Calculated properties

Crystal & Symmetry & System & measured & Method & Remark & Result \\
\hline
GaSb & - & -0.75% equibiaxial strain in (110) & unstrained GaSb (zinc blende, F-43m): highest zone-centre phonon 225.6 cm⁻¹ (Raman scattering) & DFT (PBE) & without LO-TO splitting & highest zone-center phonon frequency 213 cm-1 \\
Ca$_5$Sm$_2$Fe$_4$Sn$_{13}$ & P4/m, #83 & - & - & DFT (PBE) & - & volume 24.7 Å³/atom \\
MoSeTe & - & sheet, strained +1.5% along both in-plane axes & - & DFT (LDA) & doubtful & ionization energy 5.21 eV \\
AlAs & - & -0.8% equibiaxial strain in (110) & unstrained AlAs (F-43m): electron mass 0.71 m_e (density-of-states, X minimum) & DFT (r2SCAN) & doubtful: the result may have an error that comes from the set-up or the analysis & mean electron effective mass 0.32 m_e \\
LiAgB$_2$C$_2$ & P$\bar{3}$m1, #164 & - & - & DFT (PBE) & - & density of states within about 0.2 eV of the Fermi level 0.085 states/eV per atom \\
NaRu$_3$Si$_2$ & P6/mmm, #191 & - & - & SCAN & - & density of states within about 0.2 eV of the Fermi level 0.720 states/eV per atom; spin polarisation near the Fermi level -23.91 %; largest spin moment on one atom 0.741 μB \\
CoNiCu & Imm2 & +3.6% shear strain between [010] and [100] & - & DFT (PBEsol) & - & density of states within about 0.2 eV of the Fermi level 1.185 states/eV per atom; mean Fermi velocity 2.306 10⁵ m/s; spin polarisation near the Fermi level -74.07 %; largest spin moment on one atom 1.644 μB; energy relative to the unstrained cell 5.673 meV/atom; shear stress 4.744 GPa \\
MgSiAs$_2$ & Pna2$_1$, #33 & - & MgSiAs2 (I-42d): band gap 1.83 eV & HSE06@PBE & - & computed smallest direct gap 2.225 eV \\